compound; space group; system; method; remark; result; experiment
FeSi; Pm-3m, #221; -2% (110) biaxial strain; DFT (PBEsol); -; "average band velocity magnitude at EF 1.703 10⁵ m/s; strain-induced change in total energy 12.13 meV atom⁻¹; mean in-plane stress (negative in compression) -10.12 GPa"; -
Ga2GeTe; I-42d, #122; +2% (001) biaxial strain; CAM-B3LYP; -; "calculated smallest valence-to-conduction band gap at the same k-point 2.857 eV; strain-induced change in total energy 6.331 meV atom⁻¹; mean in-plane stress (negative in compression) 1.849 GPa"; -
SnGe9; Imm2, #44; -; hybrid DFT (HSE06); -; E_form 0.02 eV atom⁻¹; -
HfSeTe; P3m1, #156; -; r2SCAN+D3(BJ); -; minimum optical phonon frequency ω_min at the Γ point (imaginary modes negative) 91.30 cm^-1; -
Ni3Sn4; C2/m, #12; +1.2% [010]/[100] shear strain; DFT (PBEsol); -; minimum optical phonon frequency ω_min at the Γ point (imaginary modes negative) 96.00 cm^-1; -
GeSn4SeTe4; I4mm, #107; -; DFT (PBEsol); doubtful: the cells may differ in a second way, such as a distortion that only some of them made, so their differences needn't come from the stated change; minimum optical phonon frequency ω_min at the Γ point (imaginary modes negative) -72.17 cm^-1; -
W3Ta2C5; P-6m2, #187; -; vdW-DF2; -; E_form -0.20 eV atom⁻¹; -
TaNb3As4P4; P1; -; hybrid DFT (HSE06); -; E_form -0.73 eV atom⁻¹; -
CdBe4S2Se3; Imm2, #44; under uniaxial strain of +3% in the [010] direction; DFT (r2SCAN); -; "length of lattice vector a 3.654 Å; lattice parameter b 3.767 Å; c-axis lattice parameter 26.53 Å; crystallographic density Dx 4.089 g/cm^3; average distance from each atom to its closest neighbor 2.237 Å; d_min(Cd–first shell) 2.602 Å"; -
TaNb4CN4; P3m1, #156; -; DFT (PBEsol); -; "elastic modulus C33 816.7 GPa; elastic modulus C44 198.9 GPa; isotropic Poisson ratio (VRH) 0.241; polycrystalline longitudinal sound velocity 7.961 km/s; vt (polycrystal) 4.653 km/s; Debye temperature derived from elastic moduli 695.9 K"; -
NaBaTeF; P4/nmm, #129; -; DFT (r2SCAN); doubtful; hole effective mass (harmonic mean over directions) 0.813 m_e; -
Cd4Cl3FAt4; I-42m, #121; -; r2SCAN+rVV10+SOC; doubtful: the gap is so narrow that the bands may be inverted; electron band mass 0.13 m_e; -
TaZrSi4; Cm; -; MS2; -; calculated band gap Eg 0.00 eV; -
Na4H3F; I4/mmm, #139; -; DFT (r2SCAN); without LO-TO splitting; maximum zone-center phonon frequency (no LO-TO splitting) 859 cm^-1; -
VTi3C4; I4/mmm, #139; -; PET-MAD-S 1.6 (machine-learned potential); -; minimum optical phonon frequency ω_min at the Γ point (imaginary modes negative) 205.5 cm^-1; -
Na3AuSe2; R-3c, #167; -; WC; -; "hole effective mass (harmonic mean over directions) 1.018 m_e; Voigt–Reuss–Hill shear modulus 12.28 GPa; E_VRH 31.79 GPa; elastic modulus C11 36.17 GPa; elastic modulus C12 17.50 GPa"; -
RbK3Zn2As2H2; Pm, #6; under uniaxial strain of -2.4% in the [001] direction; M06-SX; -; calculated smallest valence-to-conduction band gap at the same k-point 2.537 eV; -
HfTaGaC; P-3m1, #164; -1% (11-20) biaxial strain; r2SCAN+SOC; -; "electronic density of states near the Fermi level (within about 0.2 eV) 0.288 states/eV per atom; strain-induced change in total energy 3.512 meV atom⁻¹; mean in-plane stress (negative in compression) -3.731 GPa"; -
ZrRh2Cu; P4/mmm, #123; -; DFT (PBEsol); -; "electronic density of states near the Fermi level (within about 0.2 eV) 0.854 states/eV per atom; average band velocity magnitude at EF 3.015 10⁵ m/s; Voigt–Reuss–Hill shear modulus 91.28 GPa; E_VRH 238.8 GPa; elastic modulus C11 296.5 GPa; elastic modulus C12 145.6 GPa"; -
NaLiSrSe2; P3m1, #156; -; AM05; -; calculated band gap Eg 2.70 eV; -
Sr3ZnGa3Si2; P-62m, #189; -; DFT (r2SCAN); -; volume 23.3 Å3/atom; -
CsRbHOCl; P1, #1; +0.75% (001) biaxial strain; HISS; "doubtful: the cell may not be fully relaxed; without LO-TO splitting"; maximum zone-center phonon frequency (no LO-TO splitting) 3954 cm^-1; -
MgMoRh2; P4/mmm, #123; -; DFT (r2SCAN); -; bulk modulus K 178 GPa; -
YPd2Al3; P6/mmm, #191; -; vdW-DF3-opt2; -; minimum optical phonon frequency ω_min at the Γ point (imaginary modes negative) 107.0 cm^-1; -
1T-NbSe2; -; at p = 8 GPa; rVV10; -; volume 20.0 Å3/atom; NbSe2 (P-6m2) at ambient pressure: volume = 21.56 Å³/atom (diffraction)
β-cristobalite SiO2; I-42d, #122; -; DFT (PBEsol); without LO-TO splitting; maximum zone-center phonon frequency (no LO-TO splitting) 1111 cm^-1; SiO2 (rutile (stishovite), P42/mnm): highest zone-centre phonon = 967 cm⁻¹ (Raman scattering)
Ba3CaO4; Cmmm; -; DFT (LDA); -; calculated smallest valence-to-conduction band gap at the same k-point 1.703 eV; -
Heusler MnRh2Al; -; -; DFT (r2SCAN); without LO-TO splitting; maximum zone-center phonon frequency (no LO-TO splitting) 298 cm^-1; -
Ag2Al2STeSe2; C2, #5; +1% biaxial strain in (001), no Poisson relaxation; DFT (r2SCAN); without LO-TO splitting; maximum zone-center phonon frequency (no LO-TO splitting) 399 cm^-1; -
ZnN6; P21/c; -1.5% uniaxial strain along [010]; HSE06+D3(BJ); -; volume 13.8 Å3/atom; -
Ga2SnPbSe2; R3m, #160; -; DFT (LDA); "doubtful: the cells may differ in a second way, such as a distortion that only some of them made, so their differences needn't come from the stated change; without LO-TO splitting"; maximum zone-center phonon frequency (no LO-TO splitting) 270 cm^-1; -
Rb2HgGeSe4; I-42m; -1.5% biaxial strain in the (100) plane, other dimensions held; rSCAN; -; "strain-induced change in total energy 3.137 meV atom⁻¹; mean in-plane stress (negative in compression) -1.019 GPa"; -